Computed values

formula	symmetry	functional	remark	result	lab value
Nb6MnRu	I4/mmm, #139	r2SCAN	-	elastic stiffness constant C11 234 GPa; elastic stiffness constant C12 157 GPa; elastic stiffness constant C13 126 GPa; elastic stiffness constant C33 288 GPa; elastic stiffness constant C44 47.9 GPa; elastic stiffness constant C66 60.5 GPa	-
RbTlAgBr6	C2, #5	r2SCAN+rVV10	-	magnitude of ms(Ag) with SOC 0.31 μB	-
NaCaAlCl6	P312, #149	r2SCAN+rVV10	-	E_form -2.2 eV/atom	-
cubic Cs3Sb	-	r2SCAN+rVV10	-	effective mass of electrons 0.50 m_0	-
Mg2NiGa	P63/mmc	r2SCAN	-	NN Ni–Ga separation 2.43 Å; NN Mg–Ni separation 2.81 Å	-
BaZrWN4	P21/m, #11	r2SCAN	-	elastic stiffness constant C46 -10.3 GPa	-
CuCoPdO4	Imma, #74	r2SCAN+U	-	principal EFG component Vzz at the Cu site -0.60 ×10²¹ V/m²; electric field gradient asymmetry η at the copper nucleus 0.17; size of the Cu NMR quadrupolar coupling CQ 3.21 MHz; highest-frequency Cu NQR line 1.61 MHz; principal EFG component Vzz at the Co site 1.70 ×10²¹ V/m²; electric field gradient asymmetry η at the cobalt nucleus 0.17	-
LaNiI	P-3m1	r2SCAN+rVV10	-	cell volume per atom 29 Å³ per atom	-
La2Pt3Si	Pmm2	r2SCAN	-	elastic shear modulus 25.2 GPa; E-modulus 70.3 GPa; Poisson's coefficient ν 0.39; mass density 11 g/cc; inverse volume compressibility 103 GPa; universal elastic anisotropy (AU) 0.69	-
TlCr3V2S8	Cm	r2SCAN	-	mean Bader effective charge QB of Tl 0.71 e; mean Bader effective charge QB of Cr 1.39 e; mean Bader effective charge QB of V 1.50 e; mean Bader effective charge QB of S -0.99 e	-
LiNbBr6	R-3, #148	r2SCAN+rVV10	-	per-atom electron population of the occupied Nb(4d) states 3.6; per-atom electron population of the occupied Br(4p) states 5.3; centre of gravity of the occupied Br 4p states with respect to the top of the valence band -1.79 eV	-
Sr3Pd3Ga8	C2/m, #12	r2SCAN	-	maximum ρλ over the transport axes 49.0 ×10⁻¹⁶ Ω m²	-
Mg8Ag2Sn	Imm2, #44	r2SCAN	-	principal EFG component Vzz at the Ag site 2.37 ×10²¹ V/m²; electric field gradient asymmetry η at the silver nucleus 0.35; principal EFG component Vzz at the Sn site 3.09 ×10²¹ V/m²; electric field gradient asymmetry η at the tin nucleus 0.50	-
β-BiNbO4	-	HSE06	-	calculated smallest valence-to-conduction band separation at the same k-point 3.85 eV; calculated Eg^SOC 3.68 eV; calculated direct gap Eg,dir with spin-orbit coupling included 3.70 eV	optical gap = 3.36 eV (at an unstated temperature, by diffuse reflectance, on a polycrystal), band gap = 3.36 eV (powder, diffuse reflectance)
Nb4SiB	P4/mcc, #124	r2SCAN	-	C_abs/V of a small sphere in water (400–700 nm) 11 μm²/μm³; C_abs/V of a small sphere in water (700–1350 nm) 3.5 μm²/μm³	-
BaZn2SnSi	I4mm, #107	r2SCAN	-	C_abs/V of a small sphere in water (400–700 nm) 11 μm²/μm³; C_abs/V of a small sphere in water (700–1350 nm) 5.1 μm²/μm³	-
Ca3Al2Sb4	Pnnm	r2SCAN + spin-orbit coupling	-	spin-orbit-induced spin splitting in the valence band 0.00 meV; valence-band spin-splitting coefficient α 0.00 eV Å; SOC-induced conduction-band spin splitting 0.00 meV; linear spin-splitting coefficient of the conduction band 0.00 eV Å	-
ZrTi6Sb6	P6/mmm, #191	r2SCAN	-	K0 105 GPa	-
Nd7S6Cl9	P2/c	r2SCAN+rVV10	4f levels left out	energy above hull (E_hull) 27 meV/atom; mass density 4.51 g/cc	-
La2UO6	Immm, #71	r2SCAN	-	E_form -3.7 eV/atom	-
Se2S	C2, #5	r2SCAN+rVV10	-	rate of change of the band gap with pressure -189 meV/GPa; calculated V(dE_g/dV) 2.54 eV; calculated change in the smallest direct energy gap per unit volumetric strain 3.16 eV; inverse volume compressibility 13.4 GPa	-
Ni9CuSn2	P4/mmm	r2SCAN	-	unscreened plasma frequency 3.46 eV; Fermi-surface rms average of vF 2.53 ×10⁵ m/s; ρ0 × λ 13.0 ×10⁻¹⁶ Ω m²; lowest Drude plasma frequency 3.17 eV; Drude plasma energy (maximum over directions) 3.60 eV; ρλ product along the best axis 11.9 ×10⁻¹⁶ Ω m²	-
WCrIr2	I4/mmm, #139	r2SCAN	-	ε2 at 0.5 eV excluding the intraband (Drude) term 76; ε2 at 0.75 eV excluding the intraband (Drude) term 37; ε2 at 1 eV excluding the intraband (Drude) term 31; ε2 at 1.25 eV excluding the intraband (Drude) term 37; ε2 at 1.5 eV excluding the intraband (Drude) term 36; ε2 at 2 eV excluding the intraband (Drude) term 31	-
C20H10Cl2N2	C2/c	r2SCAN+rVV10	-	energy separation ΔE to the next valence band 0.00 eV	-